DFT results

[r2SCAN meta-GGA] KBO₂ (space group R-3c, no. 167): volume per atom = 14 A^3/atom [expt.: volume 14.37 Å³/atom (diffraction)]
[HSE06 hybrid DFT] SrC₂O₅ (space group C2, no. 5): computed band gap = 6.9 eV
[DFT (PBE)] Nb₂MoB₈ (space group C2/m, no. 12): volume per atom = 10 A^3/atom
[r2SCAN+rVV10] Tl2HfCl6 (space group P21/c): net spin moment = 0.0 μB/atom
[r2SCAN+U] La₂CoSnO₆ (space group P2₁/c, no. 14): net spin moment = 0.0 μB/atom
[r2SCAN+D4] OH₂SeCl₄ (space group P1, no. 1): net spin moment = 0.0 μB/atom
[HSEsol] YScCl3 (space group C2/m): formation energy from the elements = -2.0 eV/atom
[PBEsol against the same mixture] MgCN₂ (space group R-3m, no. 166), compare: mixture: PBEsol energy relative to the mixture of competing phases = -273 meV/atom
[r2SCAN meta-GGA] KMoP₂Se₇ (space group C2, no. 5): volume per atom = 29 A^3/atom
[r2SCAN meta-GGA] GaAsO₄ (space group C222₁, no. 20): calculated density = 3.90 g/cm3, E_compound − E_competing phases = 13 meV/atom [expt.: GaAsO4 (hexagonal, P3121): density 4.2 g/cm³]
[r2SCAN+U] K₂MnPdCl₆ (space group P2₁/c, no. 14): computed band gap = 1.1 eV
[HSE06 hybrid DFT] CeMgF₆ (space group P4₂/m, no. 84): computed band gap = 4.4 eV
[DFT (PBE)] Rh2VGe (space group I4/mmm): max. atomic moment = 0.95 Bohr magnetons, saturation magnetisation μ_0M_s = 0.23 T, magnitude of the spin polarization at the Fermi level = 76 %, E(lowest non-FM order) − E(FM) = 11.4 meV per magnetic atom
[DFT (PBE)] Y₄Ir₇Ga₆ (space group Im-3m, no. 229): calculated density = 11.79 g/cm3, E_compound − E_competing phases = -11 meV/atom, cohesive energy = 5.68 eV/atom, total density of states (TDOS) at EF = 0.54 per eV per atom
[r2SCAN+D4] Bi2Ge2PoTe4 (space group R3m): net spin moment = 0.0 μB/atom
[r2SCAN meta-GGA] CoReO₄Cl (space group R3m, no. 160) (remark: the magnetic order is undecided): max. atomic moment = 2.43 Bohr magnetons, saturation magnetisation μ_0M_s = 0.00 T, E(lowest non-FM order) − E(FM) = 0.0 meV per magnetic atom